Calculated properties

Within PBE, ordered AlP$_{0.25}$Sb$_{0.75}$ in Cm is found to have an average bond length from Sb to its 4 closest atoms of 2.676 Å.

Within PBEsol0, HfTiO4 in P2/c is found to have a calculated smallest valence-to-conduction band gap at the same k-point of 5.568 eV.

Within PBE, PdTiSi$_{2}$ in P2$_{1}$/m is found to have a cell parameter a of 4.914 Å, a b of 3.544 Å, a c lattice constant of 6.981 Å, a crystal density of 5.761 g cm⁻³, a ⟨d$_{NN}$⟩ of 2.439 Å and a ∠(a, c) of the conventional cell of 93.69 deg.

Within LDA, the (110) surface of MoSi2-type Hf2Cu in I4/mmm (6.6 Å film) is found to have a work function φ of 4.18 eV.

the aluminum antimonide (100) surface in I$\bar{4}$m2 (10.9 Å film) was studied in r2SCAN, where its electronic DOS in a window of about ±0.2 eV centered on the Fermi energy equals 0.406 states/eV per atom.

An O atom occupying a N lattice site (site 1 of 4) in Mo$_{3}$Ti$_{3}$C$_{2}$N$_{4}$ in P3m1 (25% O) was studied in r²SCAN+rVV10, where its electronic DOS in a window of about ±0.4 eV centered on the Fermi energy equals 0.490 states/eV per atom.

A Sb atom occupying a S lattice site in a sheet of germanium monosulfide (6.25% Sb) was studied in LDA, where its work function φ equals 4.95 eV.

Within PBEsol, a Sn atom occupying an Al lattice site in 2H-aluminum phosphide (1 in 18) is found to have a cell parameter a of 3.891 Å, a c lattice constant of 6.318 Å, an average distance from the dopant site to its 4 nearest neighbors of 2.539 Å and a lattice volume change on a per-atom basis of 1.161 %.

niobium pentoxide in Pmmn was studied in PBE0@PBE, where its calculated smallest valence-to-conduction band gap at the same k-point equals 5.503 eV. Experiment gives Nb2O5 (orthorhombic, Pbam) a band gap of 3.5 eV.

Within WC, the NiFe$_{3}$P$_{2}$ (100) surface in Pmn2$_{1}$ (7.0 Å film) is found to have an electronic DOS in a window of about ±0.2 eV centered on the Fermi energy of 0.815 states/eV per atom, a spin polarization ratio near the Fermi energy of -33.36 % and a maximum atom-resolved spin moment of 2.500 μB.

Within SevenNet-0 (machine-learned potential), indium oxide in Pbcn is found to have a cell volume per atom of 12.9 Å³ per atom. As measured, In2O3 (R-3c) has a volume of 12.61 Å³/atom (diffraction).

the ordered Hf$_{0.5}$Ti$_{0.5}$GeSi (100) surface in C2 (4.3 Å film) was studied in PBEsol, where its specific surface energy equals 1.53 J/m^2.

A neutral vacant Mg site in ZnCdMgO$_{3}$ in P2$_{1}$ (24-atom cell) was studied in PBEsol, where its average nearest-neighbor outward relaxation at the defect site equals 0.181 Å and its displacement d$_{max}$ of the most displaced host atom equals 0.355 Å.

Within LDA, the InSc$_{2}$N$_{3}$ (100) surface in C2/m (9.5 Å film) (remark: doubtful: the gap is so narrow that the bands may be crossed or inverted) is found to have a calculated E$_{g}$ of 0.13 eV.

Within PBE, LiPS$_{3}$ in C2/m is found to have a cell volume per atom of 22.0 Å³ per atom. As measured, it has a volume of 20.67 Å³/atom (diffraction).

Within LDA, bismuth selenoiodide in Pnma is found to have an electron effective mass m* of 0.23 m0.